Computed values

Task: estimate the r2SCAN result for a substitutional Ga impurity at the Zn site (6-fold site) in Nb<sub>6</sub>Zn<sub>7</sub> [R-3m] (1 out of 28).
Answer: substitutional energy -0.6 eV

Task: estimate the PBEsol result for GeSeTe [C2].
Answer: unit cell dimension a 11.70 Å, lattice parameter b 6.057 Å and c-axis lattice parameter 5.791 Å

Q: What does TM give for a substitutional Sb impurity at the Si site in Cu<sub>2</sub>CdSiSe<sub>2</sub>Te<sub>2</sub> [C2] (1 out of 5) (remark: doubtful)?
A: The calculated width of the largest electronic gap close to E<sub>F</sub> is 0.408 eV.

Q: What does r2SCAN give for KTcO<sub>3</sub> [P2<sub>1</sub>/m] (remark: doubtful)?
A: The hole eff. mass (directional harmonic avg.) is 5.283 mₑ.

Task: estimate the GW (G0W0@r2SCAN) result for a (100)-oriented surface of PbB<sub>2</sub>Se<sub>4</sub> [I422] (slab thickness = 3.7 Å).
Answer: calculated band gap 2.0 eV

Q: What does PBEsol give for a (10-10)-cut slab of FeGa<sub>2</sub>Al<sub>6</sub> (ca. 12 Å thick, in the ordered crystal's own setting, outermost Al sites occupied by In)?
A: The work function Φ is 4.3 eV.

Q: What does PBEsol give for Ba<sub>2</sub>YTaO<sub>6</sub> [I4/m]?
A: The compression modulus is 146 GPa.
As measured, Ba2YTaO6 (Fm-3m) has a bulk modulus of 157 GPa (powder, synchrotron X-ray diffraction in a diamond anvil cell).

Q: What does optB88-vdW give for a (010)-oriented surface of CaPdCd [Pnma] (slab thickness = 8.6 Å) (remark: doubtful: it includes the strain energy of another functional's geometry)?
A: The surface formation energy is 1.0 J m⁻².

Task: estimate the PBEsol result for a (11-20)-oriented surface of CaLa<sub>2</sub>Ir [R-3m] (slab thickness = 6.2 Å).
Answer: DOS within ~0.2 eV of E<sub>F</sub> 1.180 states/eV per atom

Q: What does SevenNet-l3i5 (machine-learned potential) give for Ge substituting for Cu in Cu3Sn [P63/mmc] (1 in 18)?
A: The substitutional energy is 0.5 eV.

Task: estimate the PBEsol result for Sr<sub>2</sub>CoVO<sub>6</sub> [Fm-3m].
Answer: mean atomic volume 11 Å³ per atom

Q: What does r2SCAN give for MgPtZn [F-43m]?
A: The C<sub>11</sub> is 126.9 GPa and the C<sub>12</sub> is 78.16 GPa.

Task: estimate the HISS result for ZrVB<sub>4</sub> [P6/mmm].
Answer: DOS within ~0.4 eV of E<sub>F</sub> 0.246 states/eV per atom

Q: What does N12 give for a substitutional Pd impurity at the Au site in auricupride (AuCu<sub>3</sub>) (1 out of 8) (remark: doubtful)?
A: The substitutional energy is -0.4 eV.

Q: What does PET-OMAD-S (machine-learned potential) give for the (110) surface of HfIrCuAl [F-43m] (11.0 Å film)?
A: The surface formation energy is 1.7 J m⁻².

Q: What does LDA give for a (100)-oriented surface of U<sub>2</sub>Ni<sub>2</sub>In [P4/mbm] (slab thickness = 7.4 Å)?
A: The total magnetic moment per atom is 0.5 Bohr magnetons per atom.

Q: What does HSE06 give for a (11-20)-oriented surface of CoAg [P3m1] (slab thickness = 5.4 Å) (remark: doubtful: the cells may be in different spin or electronic states, so their differences needn't come from the stated change)?
A: The total magnetic moment per atom is 1.0 Bohr magnetons per atom.

Q: What does rVV10 give for PdGa4Al [I4/mcm]?
A: The enthalpy of formation is -0.2 eV atom⁻¹.

Q: What does HSE06 give for a (11-20)-oriented surface of Ni<sub>3</sub>CuAl<sub>3</sub> [R3m] (slab thickness = 6.7 Å)?
A: The DOS within ~0.2 eV of E<sub>F</sub> is 0.436 states/eV per atom.

Q: What does PET-OMat-S+D3(BJ) (machine-learned potential) give for a neutral As vacancy defect (site 1 of 2) in Ga<sub>2</sub>PAs [Pmc2<sub>1</sub>] (32-atom supercell, elemental reference states)?
A: The energy of formation is 2.9 eV.

Q: What does r2SCAN give for a neutral Pd-on-Ru antisite in Zr<sub>4</sub>RuPd [P4/mmm] (supercell of 24 atoms)?
A: The avg. 1NN radial relaxation around the defect (+ outward, − inward) is 0.031 Å and the max. displacement of host atoms is 0.031 Å.

Q: What does r2SCAN+SOC give for a neutral W vacancy defect (site 3 of 3) in W<sub>3</sub>Mo [I4/mmm] (supercell of 32 atoms)?
A: The DOS within ~0.4 eV of E<sub>F</sub> is 0.467 states/eV per atom.

Task: estimate the HSE06 result for the (11-20) surface of BaLaNO [R3m] (9.4 Å film).
Answer: ⟨d<sub>NN</sub>⟩ 2.338 Å, film thickness t from the outermost nuclear positions 7.709 Å and shortest nearest-neighbor distance 2.158 Å

Q: What does LDA give for Au3O4 [P21/c] (remark: doubtful: it includes the strain energy of another functional's geometry)?
A: The enthalpy of formation is -0.2 eV atom⁻¹.

Q: What does PBEsol give for a neutral Rb vacancy defect (6-fold site) in Rb<sub>4</sub>PbBr<sub>6</sub> [R-3c] (44-atom supercell, elemental reference states)?
A: The energy of formation is 4.0 eV.

Q: What does PBEsol give for a (110)-cut slab of Ru<sub>4</sub>RhAl<sub>5</sub> (thickness ≈ 9 Å, indexed as {310} in the underlying cubic cell, Pt substituted for the outermost Al)?
A: The ⟨d<sub>NN</sub>⟩ is 2.524 Å, the vertical distance between the top and bottom atoms is 8.274 Å and the first-neighbor distance from a substitutional site to the film's host atoms is 2.562 Å.

Q: What does PET-OMat-S (machine-learned potential) give for Ca3Mg2In3 [Immm]?
A: The Hill-averaged shear modulus G<sub>H</sub> is 21.01 GPa, the Young's modulus E in the Hill approximation is 52.06 GPa, the ν<sub>VRH</sub> is 0.239, the longitudinal wave velocity of the polycrystalline aggregate is 3.941 km/s, the isotropic aggregate V<sub>S</sub> is 2.308 km/s and the elastic-constant Debye temperature T<sub>D</sub> is 253.9 K.

Q: What does HSE06 give for a neutral V-on-Nb antisite in NbV2Ga2 [P4/mbm] (30-atom cell, from the pure elements) (remark: doubtful: it includes the strain energy of another functional's geometry)?
A: The energy of formation is 0.6 eV.

Task: estimate the PBEsol+DMFT result for a substitutional Si impurity at the Fe site in LiLa<sub>2</sub>FeO<sub>6</sub> [R-3] (1 out of 4) (remark: not the ground state).
Answer: highest long-lived on-site d-electron moment in the paramagnetic (PM) phase 2.782 μ_B and largest unscreened (instantaneous) d-shell local moment 3.061 μ_B

Task: estimate the r2SCAN result for a (101)-cut slab of CaLa<sub>2</sub>O<sub>2</sub> (around 12 Å in thickness, indices relative to the ordered structure's axes).
Answer: DOS within ~0.2 eV of E<sub>F</sub> 0.865 states/eV per atom

Q: What does HSE06 give for P substituting for O (site 3 of 3) in Na2TeO3 [P21/c] (1 in 24)?
A: The unit cell dimension a is 5.020 Å, the lattice parameter b is 10.46 Å, the c-axis lattice parameter is 7.022 Å, the d<sub>avg</sub> (doped site to nearest atom) is 2.391 Å and the relative change in volume per atom is 4.739 %.

Q: What does SCAN+rVV10 give for Ba<sub>6</sub>PtS<sub>5</sub> [C2/m] (remark: doubtful: it includes the strain energy of another functional's geometry)?
A: The enthalpy of formation is -2.2 eV atom⁻¹.